DFT results

fcc Ir (space group Fm-3m), (110) surface, 8.2 Å film
functional: PBE
nearest-neighbor distance averaged over all atoms: 2.626 Å
geometric slab thickness excluding atomic radii: 6.559 Å
shortest interatomic distance d_min: 2.610 Å

In2AlAs3 (space group Cm), Al-site Pb (Pb_Al), 1 out of 5
functional: TPSS
remark: doubtful: it includes the strain energy of another functional's geometry
substitution energy: 1.63 eV

ZrTaIr2Si2 (space group Pmn21), (100) surface, 7.8 Å film
functional: PW91
remark: doubtful: it includes the strain energy of another functional's geometry
surface energy: 2.55 J m⁻²

rhombohedral Bi
functional: LDA
remark: doubtful
N(E) within ~0.2 eV of EF: 0.077 states/eV per atom

Cd5ZnSSe5 (space group P3m1)
functional: HSE06
calculated largest Eg near the Fermi energy: 1.493 eV
calculated energy gap between occupied and unoccupied states: 1.493 eV

ordered NbW0.5Mo0.5 (space group Cmmm), (010) face, 4.5 Å thin film
functional: PBE
work function Φ: 4.50 eV

TiO2, thin (100)-oriented layer, ~9 Å thick
functional: RPBE
ionization energy: 7.53 eV

wurtzite ZnTe (space group P6_3mc)
functional: bond-order (force field)
average volume per atom: 27.4 A^3/atom
expt.: volume 27.59 Å³/atom (diffraction)